Q: What does hybrid DFT (HSE06) give for Sr₄Al₆WO₁₆ in I4̄3m, #217?
A: The calculated least direct gap is 5.22 eV.

Task: estimate the hybrid DFT (HSE06) result for SrCu₂GeS₄ in I4̄2m, #121.
Answer: calculated least direct gap 2.10 eV, density 4.17 g/cm³ and energy above competing phases 36 meV/atom
Experimentally, SrCu2GeS4 (trigonal) has a density of 4.12 g/cm³ (calculated from X-ray cell).

Task: estimate the hybrid DFT (HSE06) result for defect chalcopyrite HgIn₂Se₄.
Answer: calculated least direct gap 1.44 eV
In experiments on it, the band gap is 1.58 eV (experimental column of Table 2).

Task: estimate the hybrid DFT (HSE06) result for Cd4BeSe5 in I-4.
Answer: calculated least direct gap 1.97 eV

Task: estimate the hybrid DFT (HSE06) result for CaMnTeO6 in P312.
Answer: calculated least direct gap 4.46 eV, density 4.75 g/cm³ and energy above competing phases -70 meV/atom

Q: What does hybrid DFT (HSE06) give for MgSb₄Te₇ in P3̄m1, #164?
A: The calculated least direct gap is 0.40 eV and the calculated band gap with spin-orbit coupling is 0.08 eV.

Task: estimate the r2SCANh result for In₄Se₃S₂ in C2/m, #12.
Answer: calculated least direct gap 1.15 eV, density 5.36 g/cm³ and energy above competing phases 99 meV/atom

Task: estimate the hybrid DFT (HSE06) result for Sr2Hf3O8 in C2/m.
Answer: calculated least direct gap 6.17 eV

Q: What does hybrid DFT (HSE06) give for Be₂SnSiP₄ in I4̄, #82?
A: The calculated least direct gap is 1.90 eV and the calculated band gap with spin-orbit coupling is 1.59 eV.

Task: estimate the r2SCAN+U result for AlVO3 in R-3.
Answer: calculated least direct gap 1.45 eV

Task: estimate the hybrid DFT (HSE06) result for Rb8Ta6O19 in I4/m.
Answer: calculated least direct gap 5.04 eV and calculated band gap with spin-orbit coupling 5.02 eV

Q: What does HSE06+D3 give for Sr₂Bi₂O₂Te₃ in C2/m, #12?
A: The calculated least direct gap is 1.59 eV, the calculated band gap with spin-orbit coupling is 0.76 eV, the density is 7.04 g/cm³ and the energy above competing phases is -20 meV/atom.